Calculated properties

tetragonal Si5Sn (No. 119) by PET-MAD-S 1.6 (machine-learned potential) -> G_VRH 45.49 GPa, Hill-averaged Young's modulus 114.0 GPa, C11 142.0 GPa, C12 33.44 GPa, C13 54.56 GPa, C33 123.4 GPa
cubic C (carbon) (No. 227), neutral interstitial fluorine, 54 atoms per supercell by DFT (PBE) -> displacement d_max of the most displaced host atom 0.521 angstrom
trigonal C5GeSi5Sn (No. 156), neutral vacancy on the silicon sublattice (site 4 of 5), 36 atoms per supercell by DFT (PBEsol) -> density of states within about 0.4 eV of the Fermi energy 0.226 states/eV per atom
KFeCl3 (Pnma) by MACE-MPA-0 (machine-learned potential) -> atomic volume 25.1 A^3/atom [expt.: volume 23.71 Å³/atom (diffraction)]
HfNbSe4, 2D form by DFT (PBE) (remark: doubtful) -> density of states within about 0.4 eV of the Fermi energy 0.446 states/eV per atom
orthorhombic Zn2SnO4 (zinc orthostannate) (No. 55) by DFT (r2SCAN) -> atomic volume 11.6 A^3/atom
rhombohedral ordered Hf0.5Zr0.5C (No. 166), (10-10) face, 5.7 Å slab by DFT (PBE) -> density of states within about 0.2 eV of the Fermi energy 0.663 states/eV per atom
monoclinic Ag4AuIn5Sn2 (No. 8) by DFT (PBEsol) -> E_f -0.04 eV atom⁻¹
orthorhombic ordered Ge0.875Si0.125 (No. 38), neutral vacancy on the germanium sublattice (site 2 of 5), 32 atoms per supercell by GFN1-xTB (tight binding) -> computed occupied-unoccupied gap 0.000 eV
orthorhombic ordered Ge0.5Si0.5O2 (No. 65), neutral vacancy on the germanium sublattice, 24-atom supercell, referenced to the pure elements by DFT (PBEsol) -> ΔEf 11.07 eV
KSbSe2 (P2/c), (001) surface, 12.5 Å film by HSE06@PBE -> ionization potential 5.31 eV
alpha-alane, (11-20) face, 6.6 Å slab by DFT (PBE) -> electron affinity (EA) 3.96 eV